Cd2SrAs2 (P-3m1) by r2SCAN (remark: without LO-TO splitting) → highest optical phonon frequency at Γ 166 cm⁻¹
Zn2Ge (Fm-3m) by r2SCAN → cell volume per atom 18 Å3/atom
CdSiN2 (I-42d), biaxially strained by -1.2% in the (001) plane by PBEsol → theoretical minimum direct band gap 2.361 eV
Mn2Pd5Co (P3m1) by PBEsol → cell volume per atom 14 Å3/atom
AlMoO2 (R-3m), at p = 16 GPa by r2SCAN → cell length a 2.716 Å, c-axis lattice parameter 19.34 Å, crystallographic density Dx 6.245 g/cc, average distance from each atom to its closest neighbor 1.907 Å, shortest bond length from Al to its first coordination sphere 1.847 Å, maximum distance from Al to its first-shell neighbors 1.847 Å
CrCo2Ge (P4/mmm), +1.6% biaxial strain in the (110) plane by PET-OMat-S (machine-learned potential) → cell volume per atom 12 Å3/atom
TiTl2FCl4 (P4/mmm) by HSE06 → formation energy from the elements -1.8 eV atom⁻¹
ZrPtSi (P-62m) by BLYP → cell volume per atom 18 Å3/atom [lab value: ZrPtSi (Pnma): volume 16.17 Å³/atom (295 K, diffraction)]
CuSr2O2Cl2 (I4/mmm) by revTPSS → near-Fermi-level density of states (DOS, window half-width ≈ 0.2 eV) 0.121 states/eV per atom
Sc3Sb2Se (Immm) by HSE12s+SOC → near-Fermi-level density of states (DOS, window half-width ≈ 0.2 eV) 0.283 states/eV per atom
MoTi2Se3Te3 (P3m1) by SG4 → near-Fermi-level density of states (DOS, window half-width ≈ 0.2 eV) 0.425 states/eV per atom
AgCu3O4 (Pmmm) by r2SCAN (remark: doubtful: the average over energy may be far from the value at the Fermi level itself, and can even change the other way) → near-Fermi-level density of states (DOS, window half-width ≈ 0.4 eV) 0.524 states/eV per atom
ReZrS4, 2D form, at the lattice parameters of MoReS4 by PBEsol → near-Fermi-level density of states (DOS, window half-width ≈ 0.2 eV) 0.582 states/eV per atom
PbCoGdSi2 (Aem2) by HSE06 → magnetic moment per atom 1.4 μ_B/atom
C12H10Cl2ZnN2O4 (P-1), -3% axial strain in the [100] direction by HSE06+D3 → maximum distance from O to its first-shell neighbors 1.236 Å, strain averaged over the two transverse directions 0.811 %
NiPd4Co3 (Pmm2), -0.5% axial strain in the [010] direction by HSE06 → near-Fermi-level density of states (DOS, window half-width ≈ 0.2 eV) 0.389 states/eV per atom, spin polarization near the Fermi level -48.94 %, highest spin magnetic moment among all atomic sites 2.438 Bohr magnetons
Ag3MnSe4 (I-42m), ferromagnetic order by PBEsol → magnetic moment per atom 0.3 μ_B/atom
WO3 (P-42_1m), +4.5% shear deformation between [110] and [001] by r2SCAN → electron effective mass m* 0.37 m_e [lab value: unstrained WO3 (P21/c): electron mass 0.9 m_e (298 K, approximate value)]
MgC2 (P4_2/mnm), biaxially strained by +1.6% in the (001) plane by PBEsol → strong-absorption onset (α = 10 μm⁻¹) 4.451 eV, reflectance R at λ = 589 nm 15.56 %, RI at 589 nm 2.303, absorption index k at 589 nm 0.000, RI at 193 nm 1.718, absorption index k at 193 nm 1.928
In3Pu (Pm-3m) by HSE12s (remark: not the ground state) → theoretical VBM–CBM gap 0.0 eV
IrNbTa (Fmmm) by PBEsol (remark: without LO-TO splitting) → highest optical phonon frequency at Γ 260 cm⁻¹
TiMoSiC3 (P3m1) by PET-OMat-S (machine-learned potential) → formation energy from the elements 0.1 eV atom⁻¹
GaCdAsSe (R3m) by HSE06 → theoretical VBM–CBM gap 1.0 eV
Al7N2P5 (I-4m2) by LAK → electron effective mass m* 0.33 m_e